First-principles data

SrMn2P2 (I4/mmm) (at T = 600 K) was studied in DFT-r2SCAN, where its lattice thermal conductivity along the a axis equals 2.9 W/m·K, its b-axis lattice thermal conductivity equals 2.9 W/m·K and its c-axis lattice thermal conductivity equals 1.4 W/m·K. Y3In3HfSe8 (R-3m) (at T = 300 K) was studied in r2SCAN+rVV10, where its κ_lat equals 0.79 W/m·K, its lattice thermal conductivity κl in the absence of isotopic disorder equals 0.80 W/m·K, its lattice thermal conductivity of a polycrystal with 100 nm grains equals 0.70 W/m·K, its lattice thermal diffusivity αL equals 0.56 mm²/s, its volumetric specific heat at constant volume equals 1.40 MJ/(m³ K) and its heat-capacity-weighted anharmonic phonon linewidth as a percentage of frequency equals 4.4. Within r2SCAN+rVV10, GeS (P3m1) (at 600 K) is found to have a κ_lat of 4.5 W/m·K, a lattice thermal conductivity κl in the absence of isotopic disorder of 4.6 W/m·K, a lattice thermal conductivity of a polycrystal with 100 nm grains of 3.5 W/m·K, a lattice thermal diffusivity αL of 2.7 mm²/s, a volumetric specific heat at constant volume of 1.71 MJ/(m³ K) and a heat-capacity-weighted anharmonic phonon linewidth as a percentage of frequency of 3.7. CdCl2-type MnCl2 (at T = 300 K) was studied in r2SCAN+U+rVV10, where its lattice thermal conductivity along the a axis equals 5.7 W/m·K, its b-axis lattice thermal conductivity equals 5.7 W/m·K and its c-axis lattice thermal conductivity equals 1.1 W/m·K. Experimentally, BaCO3 (Pnma) has a thermal conductivity of 2.3 W/(m K) (polycrystal, 99% dense, 308 K, steady state). BaCO3 (Pmmn) (at 300 K) was studied in DFT-r2SCAN, where its κ_lat equals 1.4 W/m·K, its lattice thermal conductivity κl in the absence of isotopic disorder equals 1.4 W/m·K, its lattice thermal conductivity of a polycrystal with 100 nm grains equals 1.3 W/m·K, its lattice thermal diffusivity αL equals 0.69 mm²/s, its volumetric specific heat at constant volume equals 2.06 MJ/(m³ K) and its heat-capacity-weighted anharmonic phonon linewidth as a percentage of frequency equals 7.8. Pr3Au3Bi4 (I-43d) (at T = 600 K) was studied in r2SCAN+rVV10, where its κ_lat equals 0.82 W/m·K, its lattice thermal conductivity κl in the absence of isotopic disorder equals 0.82 W/m·K, its lattice thermal conductivity of a polycrystal with 100 nm grains equals 0.63 W/m·K, its lattice thermal diffusivity αL equals 0.54 mm²/s, its volumetric specific heat at constant volume equals 1.53 MJ/(m³ K) and its heat-capacity-weighted anharmonic phonon linewidth as a percentage of frequency equals 3.3. Within r2SCAN+rVV10, ordered BaTe0.25Se0.25S0.5 (P2/m) (at T = 600 K) is found to have a lattice thermal conductivity along the a axis of 1.6 W/m·K, a b-axis lattice thermal conductivity of 1.6 W/m·K and a c-axis lattice thermal conductivity of 1.6 W/m·K. Within DFT-r2SCAN, CaMg6ZnO8 (P4/mmm) (at T = 600 K) is found to have a κ_lat of 4.7 W/m·K, a lattice thermal conductivity κl in the absence of isotopic disorder of 4.8 W/m·K, a lattice thermal conductivity of a polycrystal with 100 nm grains of 3.5 W/m·K, a lattice thermal diffusivity αL of 1.2 mm²/s, a volumetric specific heat at constant volume of 3.87 MJ/(m³ K) and a heat-capacity-weighted anharmonic phonon linewidth as a percentage of frequency of 7.0.